Simulation summary

Y3Ru3Ga8 (#12), V_Y⁰ (12-fold site), 28-atom simulation cell, with respect to the elemental phases by r²SCAN → E_form 4.25 eV
Y2GeAs(001) surface (#63), d_slab = 4.0 Å by PET-OMAD-S (machine-learned potential) → γ_surf 1.13 J m-2
CaAuSb(11-20) surface (#186), d_slab = 7.0 Å by rVV10 → ionization potential 4.20 eV
Ca4FeMnNiC5 (#8) by PBEsol → DOS within ~0.4 eV of EF 0.478 states/eV per atom, degree of spin polarisation around EF -39.11 %, G_Hill 37.01 GPa, Young's modulus (Voigt–Reuss–Hill average) 96.93 GPa, maximum zone-centre vibrational frequency of the computational cell 1659 1/cm, highest spin moment of any atom 1.909 Bohr magnetons
Hf2VSnSe8 (#10), ultrathin sheet, layer count 1 by rVV10 (remark: not the ground state) → work function Φ 5.77 eV
MnFe3Al4 (#123), Ni_Fe (site 2 of 2), 1 in every 12 substituted by r²SCAN (remark: doubtful: the cells may be in different spin or electronic states, so their differences needn't come from the stated change) → energy of substitution -0.97 eV
zinc-blende AlAs(110) surface (#216), d_slab = 8.0 Å by PBEsol → electron affinity χ 4.35 eV; vs experiment: AlAs (zincblende, F-43m): electron affinity = 3.5 eV (298 K)
YAg8 (I4/mmm), (101) surface, 7.6 Å film by HSE06 (remark: doubtful) → DOS within ~0.2 eV of EF 0.413 states/eV per atom
La4SnSe3 (#139) by PET-MAD-S 1.6 (machine-learned potential) (remark: without LO-TO splitting) → highest Γ-point phonon frequency 149 1/cm
B31 NiSi by PET-OMat-S (machine-learned potential) → average volume per atom 12.1 Å^3/atom; vs experiment: volume = 12.15 Å³/atom (diffraction)
CaNi4Si2(001) surface (#136), d_slab = 7.2 Å by r²SCAN → work function Φ 3.87 eV
MgSc5Se6(010) surface (#12), d_slab = 11.5 Å by r²SCAN → average nearest-neighbor distance 2.644 Å, z_max − z_min of the slab's atomic positions 9.937 Å, shortest interatomic contact 2.591 Å
LiZnCl3, V_Li⁰ in a sheet, 40-site supercell by PBEsol → total spin magnetic moment of the cell 0.995 Bohr magnetons, highest spin moment of any atom 0.155 Bohr magnetons
CaTlI3 (P21/m), sheet, 3 layers by vdW-DF-cx → me* 1.14 m₀
HfTiZr2O2 (Pm) by MACE-MPA-0 (machine-learned potential) → G_Hill 75.63 GPa, Young's modulus (Voigt–Reuss–Hill average) 199.6 GPa, HfZrO–TiZrO mixing energy (P3m1 endmembers as reference) -2.921 meV/atom, Poisson's ratio (Voigt–Reuss–Hill average) 0.319, longitudinal sound velocity vl (polycrystalline) 5.922 km s⁻¹, polycrystalline transverse sound velocity 3.051 km s⁻¹
Ta7GeCo4 (#71), near configuration by MACE-MPA-0 (machine-learned potential) → pair association energy (negative favors association) 0.138 eV